{"compound": "CsCl-type CuZr", "system": "(111) in-plane biaxial strain of +3%", "method": "r²SCAN", "volume [A^3/atom]": 17.8}
{"compound": "ordered Mg0.5Cd0.5SnO3", "space_group": "R3", "system": "+4.5% strain along the [0001] axis, no transverse cell relaxation", "method": "HSE06@PBE", "calculated E_g [eV]": 3.20}
{"compound": "BiPb2TaO6", "space_group": "Fm-3m", "method": "GGA-PBE", "m_h* (harmonic average over directions) [m_e]": 0.327}
{"compound": "ordered Mg0.5Cd0.25Zn0.25O", "space_group": "P4mm", "method": "GGA-PBEsol", "volume [A^3/atom]": 10.6}
{"compound": "δ′-niobium nitride", "space_group": "P6_3/mmc", "method": "LDA", "density of states within about 0.2 eV of the Fermi energy [states/eV per atom]": 0.307, "average Fermi velocity [10⁵ m/s]": 4.244}
{"compound": "SrSnBi2", "space_group": "I4/mmm", "method": "GGA-PBE", "density of states within about 0.2 eV of the Fermi energy [states/eV per atom]": 0.606}
{"compound": "cubic perovskite strontium hafnium sulfide", "method": "LDA", "volume [A^3/atom]": 23.0}
{"compound": "Nowotny–Juza lithium zinc arsenide", "method": "HSE06", "calculated direct gap E_g,dir [eV]": 1.897, "measured": "band gap = 1.51 eV (300 K, optical absorption edge)"}
{"compound": "Fe3Co4Ni5", "space_group": "Pmm2", "system": "shear strain of +3.6% between the [001] and [010] directions", "method": "GGA-PBEsol", "average nearest-neighbor distance [Å]": 2.413, "minimum first-shell coordination distance d_min of Fe [Å]": 2.403, "largest Fe–ligand distance in the first coordination shell [Å]": 2.522}
{"compound": "ordered Cd0.5Zn0.5Te", "space_group": "P3m1", "system": "+1.5% strain along the [11-20] axis, no transverse cell relaxation", "method": "GGA-PBEsol", "remark": "without LO-TO splitting", "top zone-centre optical mode [cm⁻¹]": 173}
{"compound": "Ba3Zr2TiO9", "space_group": "P4/mmm", "system": "+1% strain applied along the [110] axis", "method": "rigid-ion Morse (force field)", "strain energy E_s [meV/atom]": 1.066, "σ_uniaxial (tensile > 0) [GPa]": 2.405}
{"compound": "FeSi-type PtAl", "method": "GGA-PBEsol", "volume [A^3/atom]": 14.4}